DFT results

Q: What does DFT-PBE give for Sn$_3$S$_2$Se (P$\bar{3}$m1)?
A: The theoretical VBM–CBM gap is 0.00 eV.

Task: estimate the DFT-PBEsol result for M'-YTaO$_4$ (-1% biaxial strain in the (100) plane).
Answer: theoretical VBM–CBM gap 3.95 eV
Measurements on YTaO4 (P2/c) find an optical gap of 5.1 eV (at an unstated temperature, from absorption and luminescence, on a powder).

Q: What does PW91 give for Ag$_3$Cu$_3$Sn$_2$ (Pm) (+4.5% shear strain between [010] and [100])?
A: The theoretical VBM–CBM gap is 0.00 eV.

Q: What does DFT-PBE give for In$_2$AlN$_3$ (Cmc2$_1$) (-1.6% biaxial strain in the (100) plane)?
A: The theoretical VBM–CBM gap is 0.98 eV.

Q: What does PBE0@PBE give for GaN (P6$_3$/mmc)?
A: The theoretical VBM–CBM gap is 2.92 eV.
In the lab, GaN (2H, P63mc) shows a band gap of 3.44 eV (direct).

Q: What does HSE06@PBE give for 8H-ZnS (P63mc) (+2% uniaxial strain along [0001])?
A: The theoretical VBM–CBM gap is 3.22 eV.
Measurements on unstrained ZnS (8H, P63mc) find a band gap of 3.83 eV.

Q: What does DFT-PBE give for WTiSi$_2$ (Pmc2$_1$) (+2% uniaxial strain along [001], other dimensions held)?
A: The theoretical VBM–CBM gap is 0.00 eV.

Task: estimate the DFT-PBE result for WRe (Cmmm) (at 16 GPa).
Answer: theoretical VBM–CBM gap 0.00 eV

Task: estimate the DFT-PBE result for Pb$_2$FeBiO$_6$ (Fm$\bar{3}$m) (at 5 GPa) (remark: not the ground state).
Answer: theoretical VBM–CBM gap 0.00 eV

Task: estimate the DFT-PBEsol result for Ba6SiGeO10 (I-42m) (-1% biaxial strain in the (110) plane).
Answer: theoretical VBM–CBM gap 3.10 eV

Q: What does HSE06@PBE give for tetragonal YOCl (P4/nmm) (+3% biaxial strain in the (001) plane)?
A: The theoretical VBM–CBM gap is 6.64 eV.

Q: What does DFT-PBEsol give for gamma-Ag$_3$SI?
A: The theoretical VBM–CBM gap is 0.42 eV.
When Ag3SI (β, Pm-3m) is measured, the optical gap is 1.11 eV (298 K, annealed, photoacoustic spectroscopy).

Q: What does AM05 give for Ag$_2$PbAsI (P3m1) (+1.5% biaxial strain in the (0001) plane, other dimensions held)?
A: The theoretical VBM–CBM gap is 0.37 eV.

Q: What does GW (G0W0 from PBE) give for Mo$_2$SSe$_2$Te (P3m1) (+1.6% biaxial strain in the (0001) plane)?
A: The theoretical VBM–CBM gap is 0.60 eV.

Q: What does HSE06@PBE give for B$_2$NP (P3m1) (+2% biaxial strain in the (11-20) plane)?
A: The theoretical VBM–CBM gap is 1.17 eV.

Q: What does HSE06@PBE give for GePb2O6 (C222)?
A: The theoretical VBM–CBM gap is 2.20 eV.

Q: What does HSE06@PBE give for Mg$_2$SSe (R3m)?
A: The theoretical VBM–CBM gap is 3.66 eV.

Task: estimate the DFT-PBEsol result for Mg3CdZn4O8 (Pm) (-2% uniaxial strain along [001]).
Answer: theoretical VBM–CBM gap 0.87 eV

Task: estimate the revPBE result for AgFeC$_2$O$_6$ (R$\bar{3}$) (-2% uniaxial strain along [0001]) (remark: not the ground state).
Answer: theoretical VBM–CBM gap 0.34 eV

Task: estimate the PBE0 result for SnSiC$_2$ (P$\bar{4}$m2) (+0.8% biaxial strain in the (001) plane).
Answer: theoretical VBM–CBM gap 2.88 eV

Task: estimate the HSEsol result for Ce3InO (Pm-3m).
Answer: theoretical VBM–CBM gap 0.00 eV

Q: What does vdW-DF2 give for Sc$_2$Ti$_2$S$_7$ (C2/m)?
A: The theoretical VBM–CBM gap is 0.97 eV.

Task: estimate the HSE06@PBE result for SnBr4 (P21/c) (at 4 GPa).
Answer: theoretical VBM–CBM gap 3.25 eV

Q: What does DFT-PBEsol give for WAl4 (Cm) (+1% uniaxial strain along [001])?
A: The theoretical VBM–CBM gap is 0.00 eV.

Task: estimate the rSCAN result for LaAgO$_3$ (Pm$\bar{3}$m).
Answer: theoretical VBM–CBM gap 0.00 eV

Task: estimate the B3LYP result for CdZnO2 (R3m) (+3% uniaxial strain along [0001], other dimensions held).
Answer: theoretical VBM–CBM gap 1.62 eV

Task: estimate the rev-vdW-DF2 result for LiAlO2 (P4mm).
Answer: theoretical VBM–CBM gap 0.82 eV

Q: What does HSE06@PBE give for SnSi4C5 (P3m1) (-0.75% biaxial strain in the (0001) plane)?
A: The theoretical VBM–CBM gap is 1.63 eV.

Task: estimate the PBE0@PBE result for NaReS$_4$ (I4$_1$/amd).
Answer: theoretical VBM–CBM gap 1.81 eV

Q: What does revPBE give for CaHf4O8 (R-3m)?
A: The theoretical VBM–CBM gap is 0.00 eV.

Q: What does DFT (LDA) give for AuIn (P4/mmm)?
A: The theoretical VBM–CBM gap is 0.00 eV.
In experiments on AuIn (phase not stated), the band gap is 0 eV (a metal, no gap).

Q: What does B3LYP give for zinc-blende ZnSe (F-43m)?
A: The theoretical VBM–CBM gap is 2.39 eV.
When it is measured, the band gap is 2.7 eV (zincblende, 298 K).